According to DFT-PBEsol, MgSiCSe (R3m) (remark: doubtful: the gap is so narrow that the bands may be inverted) has an average electron effective mass of 0.12 m_0.
Experiment gives ScCo2 (Fd-3m) a formation enthalpy of -97.49 kJ/mol (powder, direct synthesis calorimetry). At the SevenNet-l3i5 (machine-learned potential) level, C15 ScCo₂ shows a formation energy per atom of -0.39 eV atom⁻¹.
According to DFT-PBEsol, La₂FeGaO₆ (lanthanum iron gallium oxide) (P4/mmm) (remark: doubtful) has a magnetization M of 0.25 μB per atom.
At the TPSS level, SrAl₂HfO₆ (strontium aluminum hafnium oxide) (P4/mmm) shows an average electron effective mass of 0.56 m_0.
According to DFT-PBEsol, LuGa2AlO6 (R3) (remark: without LO-TO splitting) has a highest Γ-point phonon frequency of 681 cm⁻¹.
At the MACE-MPA-0 (machine-learned potential) level, BaSrGe₂S₆ (P6̄m2) shows a lowest ω_opt(Γ) (< 0 if imaginary) of -55.54 cm⁻¹.
At the DFT-PBE level, InAl2BN4 (Pm) (on the lattice of GaAl2BN4) shows an average electron effective mass of 0.35 m_0.
At the PBEsol+D3(BJ) level, a nanosheet of ordered AlSe₀.₅S₀.₅ (remark: doubtful) shows an E_vac − E_CBM of 3.86 eV.
Experimentally, unstrained CuInO2 (3-layer polytype, R-3m) has a highest zone-centre phonon of 678 cm⁻¹ (powder, Raman). According to PBEsol+D3, 3R-copper indium oxide (+1.6% biaxial strain parallel to (112̄0), zero out-of-plane strain) (remark: without LO-TO splitting) has a highest Γ-point phonon frequency of 617 cm⁻¹.
Experimentally, unstrained GeSe2 (amorphous, glass) has an optical gap of 2.24 eV (approximate). According to DFT (LDA), cristobalite-like germanium(IV) selenide (I4̄2d) (under uniaxial strain of -2.4% in the [100] direction, other dimensions fixed) has a calculated Eg of 1.16 eV.
At the PBE+D3(BJ) level, ordered AgCl₀.₅Br₀.₅ (P4/mmm) shows a calculated Eg of 0.54 eV.
According to PET-MAD-S 1.6 (machine-learned potential), GeSb₂SeTe₃ (R3m) has a formation energy per atom of 0.04 eV atom⁻¹.
At the HSE06@PBE level, CuAu-I Al₀.₅In₀.₅As (+2.4% (001) biaxial strain) shows a calculated Eg of 1.31 eV.
According to MACE-MPA-0 (machine-learned potential), intermetallic LuYHg₆ (R3̄m) has an incompressibility of 57 GPa.
When unstrained LaNi5 (CaCu5 type, P6/mmm) is measured, the density is 8.3 g/cm³ (X-ray density from lattice constants). When unstrained LaNi5 (P6/mmm) is measured, a = 5.017, c = 3.982 Å. At the DFT-PBEsol level, CaCu5-type lanthanum pentanickel (-1.5% (112̄0) biaxial strain) shows an a of 4.878 Å, a unit-cell edge length c of 3.860 Å, a D_calc of 8.893 g cm⁻³, a ⟨dNN⟩ of 2.457 Å, a shortest Ni–neighbor distance in the first coordination shell of 2.378 Å and a longest Ni–neighbour distance in the first coordination sphere of 2.495 Å.
At the DFT-PBEsol level, intermetallic AgCuNiSn (F4̄3m) shows a formation energy per atom of 0.03 eV atom⁻¹.